With HSE06 hybrid DFT, we obtain for hexagonal PrLaCl₆ in P6̄, #174 (+2.4% (0001) biaxial strain) a calculated band gap of 4.49 eV.
Calculations on CdZnSSe in P3m1 with HSE06@PBE yield a calculated band gap of 1.55 eV. Experiment gives Cd0.5Zn0.5S0.5Se0.5 (wurtzite, P63mc) a band gap of 2.45 eV (film, 300 K, optical transmission).
Calculations on ZrTiMo4N6 in P-3m1 (+2.25% biaxial strain in the (0001) plane, other dimensions held) with DFT (PBEsol) yield a calculated band gap of 0.00 eV.
Calculations on tetragonal InYF₆ in P4/mmm, #123 (+1.5% (110) biaxial strain) with r²SCAN+SOC yield a calculated band gap of 5.24 eV.
With r2SCAN meta-GGA, we obtain for trigonal AlBN₂ in P3m1, #156 a calculated band gap of 4.74 eV.
With DFT (PBE), we obtain for CuPt-ordered GaInAs₂ (-1% (0001) biaxial strain) a calculated band gap of 0.00 eV. Experimentally, Ga0.5In0.5As (alloy, F-43m) has a band gap of 0.72 eV (polycrystal, 300 K, direct, n = 5e16 to 2.5e18 cm-3, photoconductivity).
Calculations on trigonal Sn₄Si₄C₅Ge₃ in P3m1, #156 (+2.25% (101̄0) biaxial strain) with vdW-DF-cx yield a calculated band gap of 0.00 eV.
With HSE06@PBE, we obtain for cubic Al₄SbP₃ in P4̄3m, #215 (uniaxially strained by +1% along [001]) a calculated band gap of 1.20 eV.
With PBE0, we obtain for tetragonal SnSiGe₂ in P4̄m2, #115 (+2% (001) biaxial strain, out-of-plane dimension fixed) (remark: doubtful: the run may have ended in a false, metastable or unconverged electronic or spin state) a calculated band gap of 0.38 eV.
Calculations on Pb3STe2 in I4/mmm (-1.2% uniaxial strain along [001]) with HSE06@PBE yield a calculated band gap of 0.45 eV.
With B3LYP, we obtain for orthorhombic ZrHfSrBaO₆ in Pmmm, #47 (+1% strain along [001], no Poisson relaxation) a calculated band gap of 5.29 eV.
With RPBE, we obtain for orthorhombic AlMg₁₀As in Amm2, #38 (+2.4% strain along [010], no Poisson relaxation) a calculated band gap of 0.00 eV.
Calculations on monoclinic VNbN₂ in Cm, #8 with DFT (PBEsol) yield a calculated band gap of 0.00 eV.
Calculations on trigonal Zn₃MgO₄ in P3m1, #156 with PBEsol0 yield a calculated band gap of 3.54 eV. Experiment gives Mg0.25Zn0.75O (alloy, wurtzite, P63mc) a band gap of 3.8 eV (film, 300 K, optical absorption).
With DFT (PBE), we obtain for tetragonal YSi₂NbO₈ in I4̄, #82 (-3.6% (001) biaxial strain) a calculated band gap of 2.99 eV.
Calculations on anatase-type SnO2 in I41/amd (+3% uniaxial strain along [001]) with GW (G0W0@PBE) yield a calculated band gap of 3.29 eV. As measured, unstrained SnO2 (rutile, P42/mnm) has a band gap of 3.6 eV (single crystal).
With HSE06@PBE, we obtain for monoclinic Ga₂TeSe in Cm, #8 a calculated band gap of 1.10 eV. In the lab, GaTe0.5Se0.5 (alloy, monoclinic, C2/m) shows a band gap of 1.8 eV (nanostructure, photoluminescence).
Calculations on BaSc2Si2 in P4mm with MS2 yield a calculated band gap of 0.88 eV.
With DFT (PBEsol), we obtain for rhombohedral Al₂Sc₃N₅ in R3̄m, #166 (+1.6% (0001) biaxial strain) a calculated band gap of 0.42 eV.
With PBE0, we obtain for rhombohedral Ga₂In₃P₂As₃ in R3m, #160 a calculated band gap of 1.44 eV.
Calculations on tetragonal TiPbO₃ (uniaxially strained by +1.5% along [110]) with WC yield a calculated band gap of 1.87 eV.
Calculations on 2H-ScCuO₂ with GW (G0W0@PBE) yield a calculated band gap of 3.53 eV. When ScCuO2 (phase not stated) is measured, the optical gap is 3.3 eV.
With PBE0, we obtain for trigonal AlIn₅N₆ in P31m, #157 a calculated band gap of 1.97 eV.
Calculations on BaSrHfTiO6 in Pmmm (-2% biaxial strain in the (100) plane) with r2SCAN meta-GGA yield a calculated band gap of 2.89 eV.